Simulation summary

formula, space group, system, functional, remark, result, experimental value
tetragonal TiNb4MoSn2, "P-4m2, No. 115", -, r²SCAN, -, modulus of rigidity (G) 34 GPa; Young modulus 95 GPa, -
Lu2MoO6, P321, -, HSE, -, lattice thermal conductivity along the most conductive direction at 300 K from the Boltzmann transport equation with HSE06 2.02 W/m-K, -
Tl4AgGaTe4, C2, -, r²SCAN, -, formation enthalpy -0.34 eV atom⁻¹, -
cubic FeVO4, "F-43m, No. 216", temperature: 300, "PET-OMat, anharmonic (SCPH), static frequency at 300 K, on a structure that the potential relaxed and DFT didn't", -, "lowest static optical phonon frequency at Γ (SCPH, ML potential, 300 K) 48 1/cm", -
monoclinic SbAsTe3, "C2/m, No. 12", start: HSE06, G₀W₀@HSE06 (with r2SCAN's spin-orbit coupling added), -, "lowest direct HSE06+G0W0 bandgap with SOC 0.55 eV; smallest vertical gap relative to the band gap E_g, both from HSE06-based G₀W₀ with spin-orbit effects included 0.09 eV", -
Ca7Sn2Bi2, R-3m, "temperature: 900, bands: hse06, carriers: holes, doping: 19", "strained cells' levels (r2SCAN, without spin-orbit coupling)", -, valence-band deformation potential 2.3 eV, -
cubic Cu2O, "Pn-3m, No. 224", -, r2SCAN+U, -, net spin moment 0.00 μB per atom, -
Cs4Al2O4(O2), C2/m, -, r2SCAN0, -, calculated E_g^dir 4.27 eV; ρ_calc 4.49 g cm⁻³; energy above the convex hull of competing phases 49 meV per atom, -
Cs2SnI2Cl4, I4/mmm, -, HSEsol, -, formation enthalpy -1.44 eV atom⁻¹, -
tetragonal Be2SiS4, "I-4, No. 82", -, r²SCAN, -, volume 16.9 Å³/atom, -
CuNb3O8, P-1, temperature: 300, r²SCAN, -, "r2SCAN-BTE phonon thermal conductivity at 300 K, maximised over all directions 7.98 W/m-K; isotropic average of the lattice thermal conductivity tensor at 300 K without isotopic disorder (phonon Boltzmann equation, r2SCAN meta-GGA) 5.75 W/m-K; proportion of heat-carrying phonon scattering due to four-phonon interactions in an r2SCAN BTE calculation at 300 K 10.3 %; r2SCAN BTE mean free path Λ_50 at 50% thermal conductivity accumulation at 300 K 12.2 nm; lattice thermal conductivity along the a axis at 300 K from the Boltzmann transport equation with r2SCAN 7.15 W/m-K; component of the lattice thermal conductivity tensor along b at 300 K (DFT-r2SCAN, BTE) 7.39 W/m-K", -
orthorhombic InSi2P, "Pmm2, No. 25", -, r2SCAN+rVV10, -, net spin moment 0.00 μB per atom, -
orthorhombic CsInBiSb3, "Pnma, No. 62", -, r2SCAN+rVV10, -, net spin moment 0.00 μB per atom, -
2H-YCuO2, "P6_3/mmc, No. 194", temperature: 300, HSE, -, "lattice thermal conductivity along the most conductive direction at 300 K from the Boltzmann transport equation with HSE06 37.62 W/m-K; average isotopically pure lattice thermal conductivity at 300 K (BTE, HSE06) 28.59 W/m-K; 4-phonon scattering normalised by total scattering for heat-transporting modes at 300 K (phonon Boltzmann equation, HSE06 hybrid DFT) 8.1 %; Λ_50 at 300 K (phonon BTE, HSE06) 237.6 nm; 300 K lattice thermal conductivity (LTC) along a from the Peierls–Boltzmann equation using HSE06 23.32 W/m-K; bb component of the lattice thermal conductivity tensor at 300 K (BTE with HSE06 force constants) 23.32 W/m-K", -
tetragonal Sr4Ti4N7, "P-42m, No. 111", -, r²SCAN, the magnetic order is undecided, site magnetic moment (max.) 0.14 Bohr magnetons; saturation magnetization 0.05 T; spin polarization ratio at the Fermi energy (absolute value) 14 %, -
orthorhombic HoCrO3, -, -, r2SCAN+U, -, bulk elastic modulus 213 GPa, -
triclinic Na16Al8Ta5Nb3O40, "P1, No. 1", -, r²SCAN, -, net spin moment 0.00 μB per atom, -
B4 ZnO, -, temperature: 300, HSE, -, HSE06 κ_ph(300 K) along the crystallographic c axis from the Peierls–Boltzmann equation 58.54 W/m-K, "thermal conductivity = 54 W/(m K) (single crystal, along c, 300 K)"
orthorhombic La2Cu2O5, "Pna2_1, No. 33", -, r2SCAN+U, -, volume 15.2 Å³/atom, "La2Cu2O5 (Pbam): volume = 12.44 Å³/atom (10 K, diffraction)"
orthorhombic Na2BeSe2, "Ibam, No. 72", -, r2SCAN+rVV10, -, volume 20.7 Å³/atom, -
triclinic K3GeBS5, "P-1, No. 2", -, r²SCAN, -, bulk elastic modulus 11 GPa, -
orthorhombic SrNiAl2, "Cmcm, No. 63", -, r²SCAN, -, modulus of rigidity (G) 40 GPa; Young modulus 99 GPa, -
tetragonal Li4PbBi3, "I4/mmm, No. 139", -, GGA-PBEsol, -, ρ_calc 7.80 g cm⁻³; D(E_F) 0.32 per eV per atom, -
trigonal ScAlCO, "P3m1, No. 156", -, r2SCAN+rVV10, -, calculated E_g^dir 2.80 eV, -